Computed values

Q: What does LAK give for MgLa3O [Pm-3m]?
A: The volume is 28.4 Å^3/atom.

Q: What does PBEsol give for SrO2 [Cmcm]?
A: The volume is 17.0 Å^3/atom.
Experiment gives SrO2 (I4/mmm) a volume of 13.76 Å³/atom (diffraction).

Task: estimate the HSE06 result for As4Cd2SiSn [I-42m] (+3.6% [100] uniaxial strain).
Answer: volume 26.4 Å^3/atom

Q: What does vdW-DF3-opt1 give for PbSi5Sn2 [P-42m] (-0.75% [001] uniaxial strain)?
A: The volume is 25.7 Å^3/atom.

Task: estimate the r2SCAN result for In4NPAs2 [R3m] (+2% uniaxial strain along [1-100]).
Answer: volume 24.5 Å^3/atom

Q: What does PET-OMat-S (machine-learned potential) give for Cd3HgTe4 [R3m]?
A: The volume is 36.5 Å^3/atom.

Task: estimate the PBEsol result for Mo2Co3Pt [P-6m2].
Answer: volume 12.8 Å^3/atom

Task: estimate the HSE06 result for SeTe2Zr3 [R32].
Answer: volume 22.4 Å^3/atom

Task: estimate the r2SCAN result for Br3MgPZn2 [Pm].
Answer: volume 27.2 Å^3/atom

Task: estimate the MACE-MPA-0 (machine-learned potential) result for BiInO6Sr2 [C2/m].
Answer: volume 14.8 Å^3/atom

Q: What does LDA give for Ge3NiPd2Ti3 [Amm2]?
A: The volume is 14.4 Å^3/atom.

Task: estimate the PET-MAD-S 1.6 (machine-learned potential) result for IrTa2 [I4/mmm].
Answer: volume 16.7 Å^3/atom

Task: estimate the HSE06 result for Cd5SSe5Zn [R3].
Answer: volume 27.4 Å^3/atom

Task: estimate the GFN1-xTB (tight binding) result for Ir7Ti [Fm-3m] ((001) plane strained biaxially by -1%).
Answer: volume 14.8 Å^3/atom

Q: What does r2SCAN give for MoNbW8 [P-1] ((001) plane strained biaxially by -4.5%)?
A: The volume is 15.3 Å^3/atom.

Task: estimate the PBEsol result for SrZn2N2 [P-3m1].
Answer: volume 13.3 Å^3/atom